DFT results

Ga4PN2Sb (I-42m) by DFT-PBEsol → volume 17.0 Å³/atom
SnSiGe2O8 (C2/c) by rigid-ion Morse (force field) → volume 9.7 Å³/atom
Ge2BiGa3S8 (C222) by PET-OMat-S (machine-learned potential) → volume 20.8 Å³/atom
ordered ZnSe0.5Te0.5 (R3m) by DFT-r2SCAN → volume 25.6 Å³/atom
WNb (Pm-3m) by DFT-PBE → volume 17.0 Å³/atom
MgCd2CuO4 (P3m1) by MACE-MPA-0 (machine-learned potential) → volume 14.4 Å³/atom
luzonite Ga0.75Al0.25As, (001) in-plane biaxial strain of +2.4% by PET-OMAD-S (machine-learned potential) → volume 23.3 Å³/atom
BaSrCoNiO5 (Pmmm) by SevenNet-l3i5 (machine-learned potential) → volume 13.4 Å³/atom
PbSn4 (I-4m2) by MACE-MPA-0 (machine-learned potential) → volume 37.1 Å³/atom
ordered Sc0.5In0.5N (P4/mmm), -3% [110] uniaxial strain by SevenNet-l3i5+D3(BJ) (machine-learned potential) → volume 11.8 Å³/atom
Co2Cu3Al3 (P-6m2) by DFT-PBE → volume 13.2 Å³/atom
Sr2OsH6 (Fm-3m) by DFT-PBE → volume 12.4 Å³/atom
W2Si3Ge (Amm2) by AM05 → volume 13.6 Å³/atom
LiPdSi2 (Cmcm) by MACE-MPA-0 (machine-learned potential) (remark: doubtful: it relaxed to a cell whose proportions differ from the given one's by over 8%) → volume 16.2 Å³/atom
Ni (Fm-3m), spins ferromagnetic by DFT-PBEsol → volume 10.4 Å³/atom [experiment: Ni (Fm-3m): volume 10.94 Å³/atom (293 K, diffraction)]
ilmenite NaBiO3 by DFT (LDA) → volume 14.0 Å³/atom [experiment: volume 14.31 Å³/atom (diffraction)]
Pb2ZrTiO6 (P4mm), (001) in-plane biaxial strain of -1.2% by DFT (LDA) → volume 13.0 Å³/atom
CuGaPCl (R3m), +3% [0001] uniaxial strain by PET-MAD-S 1.6 (machine-learned potential) → volume 20.6 Å³/atom
MoAl5 (P6_322), -1% [0001] uniaxial strain by PET-OMat-S (machine-learned potential) → volume 15.3 Å³/atom [experiment: unstrained MoAl5 (P6322): volume 15.43 Å³/atom (diffraction)]
Cu6SnGe (Pmm2), +1.6% uniaxial strain along [010] by PET-MAD-S 1.6 (machine-learned potential) → volume 13.2 Å³/atom
Sc4YN5 (Immm) by r2SCAN+rVV10 → volume 12.0 Å³/atom
KAu3S2 (C2/m), -2.25% biaxial strain in the (001) plane by PET-MAD-S 1.6+D3(BJ) (machine-learned potential) (remark: doubtful: it relaxed to a cell whose proportions differ from the given one's by over 8%) → volume 24.0 Å³/atom
PbGe4Se2Te3 (I4mm) by DFT-PBE → volume 28.5 Å³/atom
Cd7S4Se3 (R3m) by PET-MAD-S 1.6+D3(BJ) (machine-learned potential) → volume 26.4 Å³/atom